| Compound | Symmetry | System | Theory | Remark | Result | experiment |
|---|---|---|---|---|---|---|
| AlMg$_3$Pd$_4$ | Im$\bar{3}$m | - | DFT-HSE06 | doubtful: it includes the strain energy of another functional's geometry | ΔH$_{mix}$ relative to PdAl (Pm$\bar{3}$m) and PdMg (Pm$\bar{3}$m) -6.449 meV/atom | - |
| Ru2Ge3 | I4/mmm | - | DFT-r2SCAN | - | calculated band gap 0.0 eV | Ru2Ge3 (tetragonal high-temperature phase, P-4c2): band gap 0.34 eV (high-temperature phase, gap derived from resistivity, resistivity vs temperature) |
| Sn$_3$Pb$_3$SeTe$_5$ | P2/m | (110) surface plane, d$_{slab}$ = 7.7 Å | HISS | - | calculated E$_g$^dir 1.152 eV | - |
| Sc5Pd4Zn | P4/mmm | (110) surface, 4.6 Å film | DFT-r2SCAN | - | work function Φ 3.5 eV | - |
| Pb2SnBr6 | R-3m | Ga substituting for Sn, 1 in 4 | rVV10 | - | unit cell dimension a 4.396 Å; unit cell dimension c 55.85 Å; mean distance between the dopant and its 6 nearest neighbours 2.870 Å; ΔV/V (per-atom volumes) -1.277 % | - |
| Sc2CrIr5B2 | P4/mbm | - | DFT-r2SCAN | - | average DOS within approximately ±0.4 eV of the Fermi level 0.343 states/eV per atom; spin polarization around the Fermi energy 65.29 %; highest spin magnetic moment among all atomic sites 2.812 μB | - |
| ZnLi$_2$GeS$_4$ | C2 | - | SevenNet-l3i5 (machine-learned potential) | - | cell volume per atom 20 Å^3/atom | ZnLi2GeS4 (Pc): volume 19.84 Å³/atom (296 K, diffraction) |
| K2LiInAs2 | Cmce | (110) surface, 9.9 Å film | HSE12s | - | ionization potential 3.8 eV | - |
| Co2AlSi | Fm-3m | - | DFT-r2SCAN | - | average DOS within approximately ±0.4 eV of the Fermi level 0.281 states/eV per atom; spin polarization around the Fermi energy 53.89 %; highest spin magnetic moment among all atomic sites 0.736 μB | - |
| TiWC$_2$ | P31m | - | DFT-PBEsol | - | calculated band gap 0.0 eV | - |
| CsTe | Pbam | Ba substituting for Cs, 12.5% Ba | DFT-HSE06 | - | calculated widest gap in the density of states around E$_F$ 0.911 eV; calculated energy of the lowest unoccupied state relative to the highest occupied state 0.000 eV; net spin magnetic moment per cell 1 μB; highest spin magnetic moment among all atomic sites 0.141 μB | - |
| Sn$_2$In$_5$ | C2/m | neutral vacant In site (site 1 of 3), supercell of 28 atoms | DFT-HSE06 | - | average DOS within approximately ±0.4 eV of the Fermi level 0.421 states/eV per atom | - |
| WV2IrO8 | Imm2 | (100) surface, 9.8 Å film | HISS | doubtful: this k-mesh is coarse for a metal | work function Φ 6.0 eV | - |
| Ca3Pd2Ag | P4/mmm | Mg substituting for Ag, 1 in 4 | HISS | - | average DOS within approximately ±0.4 eV of the Fermi level 0.322 states/eV per atom | - |
| NiPt$_2$Fe$_3$ | C2/m | - | DFT-HSE06 | - | total magnetic moment per atom 1.9 μB/atom | - |
| 21R-silicon carbide | R3m | - | DD-PBE0 | - | calculated widest gap in the density of states around E$_F$ 2.820 eV; calculated energy of the lowest unoccupied state relative to the highest occupied state 2.820 eV | band gap 2.86 eV (21R, exciton energy gap, at 4.2 or 6 K) |
| Pt$_4$Rh | I4/m | (110) surface plane, d$_{slab}$ = 13.1 Å | DFT-PBEsol | - | work function Φ 5.4 eV | - |
| La10Ge3As3 | P-62m | Si substituting for Ge, 1 in 6 | DFT-HSE06 | - | average DOS within approximately ±0.4 eV of the Fermi level 0.749 states/eV per atom | - |
| Hf3Ti2S4Se6 | Cm | sheet, 1 layer | r²SCAN+D3(BJ) | - | energy of cleavage 0.4 J/m² | - |
| PrCu2Ge2 | I4/mmm | - | PBEsol+SOC | - | calculated band gap 0.0 eV | - |
| RhCo3Ni2Al6 | Fmmm | - | r²SCAN+rVV10 | - | average DOS within approximately ±0.4 eV of the Fermi level 0.270 states/eV per atom; spin polarization around the Fermi energy 19.75 %; highest spin magnetic moment among all atomic sites 1.108 μB | - |
| BaRh2GeP | I4mm | - | DFT-r2SCAN | - | unit cell dimension a 4.014 Å; unit cell dimension c 12.94 Å; volumetric mass density 7.117 g/cm^3; mean NN distance 2.563 Å; smallest interatomic separation 2.312 Å | - |
| HgCd$_2$SSe$_2$ | Cmc2$_1$ | (010) surface plane, d$_{slab}$ = 11.0 Å | TASK | - | conduction band minimum below the vacuum level 4.0 eV | - |
| MgCuSb | P63mc | (10-10) surface, 7.5 Å film | r²SCAN+SOC | - | work function Φ 4.2 eV | - |
| PdRhLaSi$_2$ | I$\bar{4}$m2 | neutral Rh-on-Si antisite defect, supercell of 25 atoms | r²SCAN+SOC | - | average DOS within approximately ±0.4 eV of the Fermi level 0.633 states/eV per atom | - |
| Pd$_3$Mg$_2$As$_2$ | C2/m | (010) surface plane, d$_{slab}$ = 9.2 Å | DFT (LDA) | doubtful: it includes the strain energy of another functional's geometry | surface energy γ 1.3 J/m² | - |
| Cr2TiO4 | Fddd | - | PBEsol+DMFT | - | long-time d-shell moment in the paramagnet (maximum over sites) 3.851 μB; instantaneous d-shell moment (maximum over sites) 3.917 μB | - |
| Pb$_3$SSe$_2$ | P2$_1$/m | neutral vacant Se site (site 2 of 2), 24 atoms per supercell, pure elements as reference | DFT-r2SCAN | - | formation energy 2.6 eV | - |
| MgPb4Se5 | C2/m | (100) surface, 12.2 Å film | DFT-HSE06 | - | ionization potential 4.7 eV | - |
| Al$_3$Co$_2$RhHf$_3$ | P31m | neutral Al-on-Co antisite defect, 27 atoms per supercell, pure elements as reference | DFT-PBEsol | - | formation energy 0.4 eV | - |
| La$_5$CS$_4$ | I4/m | (110) surface plane, d$_{slab}$ = 19.3 Å | DFT-r2SCAN | - | calculated band gap 0.0 eV | - |
| WSc$_7$Si$_{16}$ | C2 | intermediate pair configuration | r²SCAN+SOC | doubtful: it includes the strain energy of another functional's geometry | defect–defect interaction energy (negative if attractive) 0.178 eV | - |